Computed values

With PET-OMAD-S (machine-learned potential), we obtain for BaAgP (space group #194) a cell volume per atom of 25.2 Å³/atom. As measured, it has a volume of 25.76 Å³/atom (diffraction).

Calculations on anatase titanium dioxide with LDA yield a cell volume per atom of 11.1 Å³/atom. When it is measured, the volume is 11.17 Å³/atom (diffraction).

Calculations on ScTaP2 (space group R-3m) with r2SCAN yield a cell volume per atom of 17.1 Å³/atom.

With LDA, we obtain for Zn3CoN (space group #123) (+2% uniaxial deformation along [001]) a calculated band gap of 0.00 eV.

With r2SCAN, we obtain for Ga2STe2 (space group Imm2) a formation enthalpy of -0.53 eV atom⁻¹.

Calculations on Zr3P2O3 (space group Cmcm) with r2SCAN+D3(BJ)-ATM yield a conduction-band effective mass of 0.62 m_e.

Calculations on Cu3Au-type Pt3Sn ((001) biaxial strain, ε = -2%) with rev-vdW-DF2 yield a min. optical phonon freq. at Γ (imag. as negative) of 81.05 cm^-1.

With r2SCAN, we obtain for Cs2SCl4IBr (space group #107) (remark: without LO-TO splitting) a highest Γ-point phonon frequency of 317 cm^-1.

Calculations on La2RuRhGe2 (space group #115) with PBEsol yield a formation enthalpy of -0.81 eV atom⁻¹.

With GLLB-SC, we obtain for MgZn2S2Te (space group #156) a conduction-band effective mass of 0.20 m_e.

Calculations on AgAl3As2Se2 (space group #115) with LDA yield a cell volume per atom of 23.3 Å³/atom.

With PET-OMAD-S (machine-learned potential), we obtain for ordered ZnSe0.8Te0.2 (space group #160) a C44 of 22.77 GPa, an isotropic Poisson ratio (VRH) of 0.305, a polycrystalline longitudinal sound velocity of 4.135 km s⁻¹, a speed of sound (shear waves, polycrystal) of 2.189 km s⁻¹ and a θD from the mean sound velocity of 254.5 K.